Simulation summary

At the LDA level, HfPdPtAl (F-43m) shows a cell volume per atom of 16 Å³/atom.

At the HSE06 level, MnTaSe3 (P21/m) (remark: doubtful: it includes the strain energy of another functional's geometry) shows a ΔH<sub>f</sub> of -0.8 eV/atom.

According to r2SCAN, SbAlP<sub>2</sub> (P-4m2) (2 GPa) has a unit cell dimension a of 3.919 Å, a lattice constant c of 6.260 Å, a density of 3.639 g/cm3, a mean nearest-neighbor separation of 2.432 Å and an average Sb-site bond length (4 nearest neighbors) of 2.686 Å.

According to optB88-vdW, inverse Heusler Fe<sub>2</sub>CoSi has a DOS near E<sub>F</sub> (about ±0.2 eV) of 0.392 states/eV per atom, a mean Fermi velocity ⟨v<sub>F</sub>⟩ of 4.229 10⁵ m/s, a spin polarisation in the vicinity of the Fermi level of 51.16 % and a largest local spin magnetic moment μ<sub>spin</sub> of 2.634 μ_B.

At the rev-vdW-DF2 level, Ni3Te4 (R-3m) shows a DOS near E<sub>F</sub> (about ±0.2 eV) of 0.531 states/eV per atom.

At the r2SCAN level, InAlWO6 (P-31c) (+2.4% biaxial strain in the (11-20) plane) shows a total energy per atom referenced to zero strain of 11.26 meV per atom and a mean biaxial stress (tension positive) of 6.926 GPa.

According to r2SCAN, HfAgSi2 (P4/nmm) has a unit cell dimension a of 3.764 Å, a lattice constant c of 9.388 Å, a density of 8.552 g/cm3 and a mean nearest-neighbor separation of 2.691 Å.

According to PBEsol, FeMnPtPd<sub>2</sub>Ni<sub>3</sub> (Pm) (3 GPa) has a d<sub>max</sub> from Fe to its first coordination shell of 2.707 Å and a relative volume variation of -1.360 %.

According to PBEsol, ordered Co<sub>2</sub>Si<sub>0.5</sub>Ge<sub>0.5</sub> (Pmn2<sub>1</sub>) has a magnetic moment of 0.2 μ_B/atom.

At the HSE06 level, Cd<sub>6</sub>S<sub>2</sub>SeTe<sub>3</sub> (Cm) (under biaxial strain of -1% in the (001) plane) shows a calculated minimum direct band gap of 1.238 eV.

As measured, Cu3AsS4 (enargite, Pmn21) has a density of 4.4 g/cm³ (X-ray cell). At the r2SCAN level, Cu3AsS4 (Pm) shows a density of 4.452 g/cm3 and a mean nearest-neighbor separation of 2.253 Å.

At the r2SCAN+D3(BJ) level, ordered InSe<sub>0.5</sub>S<sub>0.5</sub> (P-6m2) (under biaxial strain of +2% in the (0001) plane) shows a strain perpendicular to the (0001) plane of -1.467 %.

According to PBEsol, W<sub>6</sub>NiGa (Pm-3) (under biaxial strain of +3.6% in the (110) plane) has a DOS near E<sub>F</sub> (about ±0.2 eV) of 0.614 states/eV per atom, a total energy per atom referenced to zero strain of 52.80 meV per atom and a mean biaxial stress (tension positive) of 15.00 GPa.

At the HSE06+D3 level, ZrPt<sub>2</sub>Se<sub>6</sub> (C2/m) (under biaxial strain of +1.2% in the (001) plane) shows a cell volume per atom of 23 Å³/atom.

At the HISS level, CaPb<sub>2</sub>S<sub>3</sub> (P-3m1) (cell parameters taken from CaSn<sub>2</sub>S<sub>3</sub>) shows a calculated minimum direct band gap of 1.780 eV, a polycrystalline shear modulus in the Voigt-Reuss-Hill approximation of 38.86 GPa, an aggregate Young's modulus Y (VRH) of 99.02 GPa, an elastic constant C<sub>11</sub> of 119.8 GPa, an elastic constant C<sub>12</sub> of 40.54 GPa and an elastic constant C<sub>13</sub> of 56.83 GPa.

At the PBEsol+SOC level, C<sub>4</sub>H<sub>16</sub>Cl<sub>4</sub>FeN<sub>2</sub> (P2<sub>1</sub>/c) (2 GPa) shows a largest local spin magnetic moment μ<sub>spin</sub> of 3.384 μ_B and a magnitude of the largest atomic orbital magnetic moment of 0.079 μ_B.

According to r2SCAN, LuMgF<sub>5</sub> (C2/c) has an average Mg-site bond length (6 nearest neighbors) of 1.968 Å.

According to PBEsol, ordered In<sub>0.75</sub>Al<sub>0.25</sub>As<sub>0.5</sub>Sb<sub>0.5</sub> (P-4m2) has a ΔH<sub>f</sub> of -0.2 eV/atom.

According to HISS, MgCrMn2B4 (Pmmm) has a cell volume per atom of 9 Å³/atom.

At the LDA level, Cs<sub>2</sub>PdH<sub>6</sub> (Fm-3m) (cell parameters taken from Rb<sub>2</sub>PdH<sub>6</sub>) shows a polycrystalline shear modulus in the Voigt-Reuss-Hill approximation of 3.64 GPa, an aggregate Young's modulus Y (VRH) of 10.52 GPa, an elastic constant C<sub>11</sub> of 35.66 GPa, an elastic constant C<sub>12</sub> of 28.96 GPa and an elastic constant C<sub>44</sub> of 3.86 GPa.

At the HSE06 level, ScGe2SbTe5 (P3m1) (-2% biaxial strain in the (0001) plane) shows a calculated minimum direct band gap of 0.653 eV.

At the r2SCAN level, KPbBr<sub>3</sub> (potassium lead tribromide) (R-3c) shows a cell volume per atom of 38 Å³/atom.

According to PET-OMat-S+D3(BJ) (machine-learned potential), ordered Cd<sub>0.4</sub>Zn<sub>0.6</sub>S<sub>0.4</sub>Te<sub>0.6</sub> (R3m) (under biaxial strain of +2% in the (0001) plane) has a total energy per atom referenced to zero strain of 6.240 meV per atom and a mean biaxial stress (tension positive) of 1.785 GPa.

When K2SnCl6 (Fm-3m) is measured, the volume is 27.64 Å³/atom (diffraction). According to PET-MAD-S 1.6 (machine-learned potential), cubic K2SnCl6 (Fm-3m) has a cell volume per atom of 28 Å³/atom.